Simulation summary

1. Sn4S3Se5 (space group Cm), Cm order with 54% unlike pairs: PBE+D3(BJ) mean atomic volume 24 Å3/atom
2. Al2AsSb (space group C222, #21), -3% uniaxial strain along [100]: PBEsol mean atomic volume 26 Å3/atom
3. InGaPSb (space group P3m1, #156), -0.5% biaxial strain in the (0001) plane: PET-OMat-S (machine-learned potential) mean atomic volume 28 Å3/atom
4. B2 PdMn (space group Pm-3m): RPBE mean atomic volume 16 Å3/atom; vs observed: volume 15.63 Å³/atom (diffraction)
5. elpasolite Rb2NaYF6 (space group Fm-3m, #225): vdW-DF-cx mean atomic volume 18 Å3/atom; vs observed: volume 17.59 Å³/atom (diffraction)
6. Co5Ni2SiGe3 (space group P-6m2), at 3 GPa: PBEsol mean atomic volume 11 Å3/atom
7. fluorite CdF2 (space group Fm-3m): PBEsol mean atomic volume 13 Å3/atom; vs observed: volume 13.03 Å³/atom (diffraction)
8. CoNiCu (space group P3m1, #156): MACE-MPA-0 (machine-learned potential) mean atomic volume 11 Å3/atom
9. KHgAs (space group P63/mmc, #194): LDA mean atomic volume 26 Å3/atom; vs observed: volume 29.24 Å³/atom (diffraction)
10. TaNbCo4 (space group P-3m1, #164), -2% biaxial strain in the (0001) plane: PBE mean atomic volume 12 Å3/atom
11. IrNi7Ge2Si6 (space group Pm, #6): MACE-MPA-0 (machine-learned potential) mean atomic volume 13 Å3/atom
12. silicon carbide (SiC) (space group Cm, #8): PBEsol mean atomic volume 11 Å3/atom; vs observed: SiC (R3m): volume 10.33 Å³/atom (diffraction)